DFT results

| Compound | Space group | System | experiment | Method | Remark | Result |
|---|---|---|---|---|---|---|
| HgGa2SiAs4 | I-4 | - | - | DFT (r2SCAN) | - | bulk modulus B_0 70 GPa |
| intermetallic ErNbRu2 | Fm-3m | - | - | r2SCAN, with independent particles | - | 365 nm k value of the film 3.29; real part of the film's complex refractive index at 365 nm 3.76 |
| hafnium pentatelluride | Cmcm | - | band gap = 0.03 eV (single crystal, 185 K, ARPES) | hybrid DFT (HSE06) | - | computed band gap 0.0 eV |
| lithium zinc vanadate | R3 | - | - | r2SCAN+U | - | magnetic moment per atom 0.0 μ_B/atom |
| yttrium actinium oxide (YAcO3) | Pnma | - | - | PBE0 | - | volume 16 Å³ per atom |
| scandium aluminum nitride (ScAl16N17) | Cmc2_1 | - | - | DFT (r2SCAN) | - | bulk modulus B_0 206 GPa |
| ReOsB4 | P-6m2 | - | - | DFT (r2SCAN) | - | formation energy -0.4 eV/atom |
| cubic lanthanum oxyfluoride | F-43m | - | - | DFT (r2SCAN) | - | computed band gap 5.3 eV |
| calcium cobalt oxide (Ca2Co11O22) | P-1 | temperature: 300 | - | Boltzmann equation in r2SCAN+U | without scattering by spins | directionally averaged κ_L at 300 K (BTE, r2SCAN+U) 23.81 W/m·K; lowest directional κ_L at 300 K (r²SCAN+U) 1.93 W/m·K; r2SCAN+U anisotropy ratio (max/min) of the lattice thermal conductivity at 300 K 19.3 |
| thallium hexafluorophosphate | P6_3/mmc | - | - | hybrid DFT (HSE06) | - | computed band gap 7.1 eV |
| Ba4In2O7 | Cmcm | - | - | hybrid DFT (HSE06) | - | computed E_g^dir 2.97 eV; computed band gap with SOC 2.88 eV |
| carbon dioxide | R-3m | - | - | r2SCAN+rVV10 | - | magnetic moment per atom 0.0 μ_B/atom |
| Pb6SiO8 | P6_3mc | - | - | DFT (r2SCAN) | - | formation energy -1.6 eV/atom |
| AgGaSi2As4 | Pc | temperature: 300, grain: 50 | - | Boltzmann equation in r2SCAN | - | κ_l,avg (300 K, phonon BTE, r2SCAN) 7.81 W/m·K; r2SCAN BTE phonon thermal conductivity κ_ph in the direction of poorest heat conduction at 300 K 7.54 W/m·K; highest-to-lowest directional ratio of lattice thermal conductivity κ_l at 300 K obtained by solving the BTE with r2SCAN force constants 1.10; r2SCAN BTE mode-averaged phonon linewidth normalized by frequency at 300 K 0.81 %; off-diagonal fraction κ_OD/κ_L at 300 K (BTE, r2SCAN) 1.18 %; direction-averaged κ_L (r2SCAN, 300 K, 50 nm grains) 2.3 W/m·K |
| La2NiMnO6 | P21/c | - | - | r2SCAN+U | - | mass density 6.93 g/cm3; ΔE vs. competing phases -49 meV atom⁻¹ |
| manganese nitride (Mn5N3) | I4/mmm | - | - | DFT (r2SCAN) | - | bulk modulus B_0 130 GPa |
| Na5Mn2GaF12 | P-1 | - | - | r2SCAN+U | - | computed band gap 2.5 eV |
| PtSiP4 | P2_1/c | - | - | hybrid DFT (HSE06) | - | computed band gap 0.5 eV |
| technetium germanide (TcGe) | P2_13 | - | - | DFT (r2SCAN) | - | volume 15 Å³ per atom |
| vanadium tungsten oxide (VWO5) | P-1 | - | - | HSE06, on the structure from r2SCAN+U | - | clamped-ion dielectric permittivity ε(∞) 5.47 |
| K6AlAs2 | Ibam | (130) surface | - | DFT (r2SCAN) | - | surface formation energy 0.2 J m-2 |
| AlSb(BO3)2 | C2 | (10-1) face | - | r2SCAN+rVV10 | - | surface formation energy 1.1 J m-2 |
| Cd2GeTe2Se | R3m | - | - | r2SCAN+rVV10 | - | mass density 5.83 g/cm3; ΔE vs. competing phases 52 meV atom⁻¹; atomisation energy per atom 2.79 eV/atom |
| scandium titanium hydride (ScTiH4) | R-3m | start: r²SCAN | - | G0W0 from r2SCAN | - | G0W0 quasiparticle lifetime of electrons 2 eV above the Fermi level 2.8 fs; mean free path for inelastic scattering of 2 eV electrons at the G0W0 level 0.8 nm; τ_h at 2 eV (G₀W₀) 2.6 fs; hot-hole inelastic mean free path λ_h at 2 eV from one-shot GW 1.2 nm; mean free path for inelastic scattering of 5 eV electrons at the G0W0 level 0.2 nm |